Q: What does HSE06 give for Cs₂TlTiCl₆ [R3̄, No. 148]?
A: The computed gap between filled and empty levels is 2.714 eV and the largest spin moment on one atom is 0.882 μB.

Task: estimate the PBEsol result for barium substituting for rubidium in RbICl [P1̄, No. 2] (on 1 of 10 sublattice sites).
Answer: computed gap between filled and empty levels 0.456 eV

Q: What does PBEsol give for In8Ga8SiP11Sb4 [P3m1]?
A: The computed gap between filled and empty levels is 0.000 eV.

Q: What does HSE06 give for iron substituting for cobalt in FrCoF₃ [P6₃/mmc, No. 194] (on 1 of 6 sublattice sites)?
A: The computed gap between filled and empty levels is 2.206 eV, the net spin moment of the cell is 19 μB and the largest spin moment on one atom is 3.685 μB.

Q: What does r2SCAN0 give for Se substituting for V in CaV2O6 [C2/m] (1 in 6)?
A: The computed gap between filled and empty levels is 2.498 eV, the net spin moment of the cell is 1 μB and the largest spin moment on one atom is 0.152 μB.

Q: What does PBEsol+D3(BJ) give for Ga5Al2As6Sb [R3m]?
A: The computed gap between filled and empty levels is 0.000 eV.

Q: What does r2SCAN+D3(BJ)-ATM give for a neutral vacant selenium site (3-fold site) in Te₃Se₄ [C2/m, No. 12] (35-atom simulation cell) (remark: doubtful: the cells may differ in a second way, such as a distortion that only some of them made, so their differences needn't come from the stated change)?
A: The computed gap between filled and empty levels is 0.000 eV.

Task: estimate the DD-RSH-CAM result for a neutral arsenic-on-gallium antisite defect (site 2 of 3) in Ga₃P₂As [Cc, No. 9] (36-atom simulation cell).
Answer: computed gap between filled and empty levels 0.838 eV

Q: What does PBEsol give for a neutral sulfur-on-mercury antisite defect (site 2 of 2) in ordered Cd₀.₂₅Hg₀.₇₅S₀.₅Te₀.₅ [Amm2, No. 38] (32-atom simulation cell)?
A: The computed gap between filled and empty levels is 0.020 eV.

Q: What does BEEF-vdW give for aluminum substituting for tin (site 2 of 2) in ordered Sn₀.₂₅Si₀.₂₅Ge₀.₅ [Pmc2₁, No. 26] (on 1 of 8 sublattice sites)?
A: The computed gap between filled and empty levels is 0.000 eV.

Task: estimate the LDA result for phosphorus substituting for tellurium in Cu₂HgGeS₃Te [Cm, No. 8] (on 1 of 4 sublattice sites).
Answer: computed gap between filled and empty levels 0.000 eV

Task: estimate the HSE06+D3(BJ) result for scandium substituting for hafnium (site 2 of 4) in ordered HfS₁.₂₅Se₀.₇₅ [P3m1, No. 156] (on 1 of 12 sublattice sites).
Answer: computed gap between filled and empty levels 0.000 eV

Q: What does N12 give for barium substituting for lanthanum in La₃Cu₃Sb₄ [I4̄3d, No. 220] (on 1 of 12 sublattice sites)?
A: The computed gap between filled and empty levels is 0.000 eV.

Q: What does MS1 give for ordered Hg₀.₆Zn₀.₄Te [C2, No. 5]?
A: The computed gap between filled and empty levels is 0.000 eV.

Q: What does vdW-DF3-opt1 give for indium substituting for mercury (site 3 of 4) in Hg₆SeTe₅ [P2, No. 3] (on 1 of 12 sublattice sites)?
A: The computed gap between filled and empty levels is 0.000 eV.

Q: What does N12-SX give for bismuth substituting for tin in Ruddlesden–Popper Ba₃Sn₂O₇ (on 1 of 4 sublattice sites)?
A: The computed gap between filled and empty levels is 0.000 eV.

Task: estimate the MS0 result for selenium substituting for gallium in TlSe-type In₀.₅Ga₀.₅Te [I4/mcm, No. 140] (on 1 of 8 sublattice sites).
Answer: computed gap between filled and empty levels 0.000 eV

Task: estimate the HISS result for a neutral vacant bromine site in Cs₂PoBr₆ [Fm3̄m, No. 225] (36-atom simulation cell).
Answer: computed gap between filled and empty levels 1.740 eV, net spin moment of the cell 1 μB and largest spin moment on one atom 0.381 μB

Task: estimate the r2SCAN result for a neutral vacant calcium site (5-fold site) in BaCa₃Pd [I4mm, No. 107] (25-atom simulation cell).
Answer: computed gap between filled and empty levels 0.000 eV

Q: What does r2SCAN+rVV10 give for Pb substituting for Sb in AgSbTe2 [I41/amd] (1 in 8)?
A: The computed gap between filled and empty levels is 0.000 eV.

Task: estimate the PBEsol+D3(BJ) result for stannite Cu₂HgSiTe₄ [I4̄2m, No. 121].
Answer: computed gap between filled and empty levels 0.000 eV

Task: estimate the LDA result for arsenic substituting for silicon (site 2 of 5) in ordered Ge₀.₁₂₅Si₀.₈₇₅ [Pmm2, No. 25] (on 1 of 28 sublattice sites).
Answer: computed gap between filled and empty levels 0.000 eV and computed widest gap near the Fermi level 0.228 eV

Task: estimate the DD-RSH-CAM result for scandium substituting for tungsten (site 1 of 2) in monoclinic WO₃ [P2₁/c, No. 14] (on 1 of 8 sublattice sites).
Answer: computed gap between filled and empty levels 1.896 eV and largest spin moment on one atom 0.820 μB

Task: estimate the r2SCAN result for carbon substituting for nitrogen (site 7 of 7) in Ga₄Al₃N₇ [R3m, No. 160] (14.3% C-doped).
Answer: computed gap between filled and empty levels 0.000 eV

Q: What does rev-vdW-DF2 give for P substituting for Te (site 2 of 4) in AsTe2 [P21] (1 in 24)?
A: The computed gap between filled and empty levels is 0.000 eV.

Task: estimate the HSE06 result for rhenium substituting for indium in In₂Ge₂O₇ [Fd3̄m, No. 227] (on 1 of 8 sublattice sites).
Answer: computed gap between filled and empty levels 0.721 eV, net spin moment of the cell 0.000 μB and largest spin moment on one atom 0.002 μB

In experiments on YVO3 (Pnma), the ordered moment is 1.72 μB (low-temperature perovskite phase (below 75 K), single crystal, for V, neutron diffraction magnetic refinement).
Task: estimate the HISS result for YVO3 [Pnma].
Answer: computed gap between filled and empty levels 3.792 eV and largest spin moment on one atom 1.646 μB

Q: What does HSE06 give for a neutral tin-on-germanium antisite defect (site 1 of 5) in ordered Sn₀.₃₁₂₅Ge₀.₃₁₂₅Si₀.₃₇₅ [P1, No. 1] (32-atom simulation cell)?
A: The computed gap between filled and empty levels is 0.144 eV.

Task: estimate the HSE06+D3(BJ) result for P substituting for S (next to 3 Sn) in HfSnS2Se2 [C2/m] (1 in 8).
Answer: computed gap between filled and empty levels 0.000 eV

Q: What does PBEsol give for a neutral P-on-In antisite (next to 4 P) in In2Al4P5Sb [P3m1] (36-atom cell)?
A: The computed gap between filled and empty levels is 0.041 eV.

Task: estimate the HSE06 result for tin substituting for sulfur (site 1 of 2) in 4H-ZnS (on 1 of 16 sublattice sites).
Answer: computed gap between filled and empty levels 0.000 eV

Q: What does DD-RSH-CAM give for a neutral vacant boron site in Ba₂SrB₂O₆ [C2/m, No. 12] (33-atom simulation cell)?
A: The computed gap between filled and empty levels is 5.464 eV, the net spin moment of the cell is 3 μB and the largest spin moment on one atom is 1.082 μB.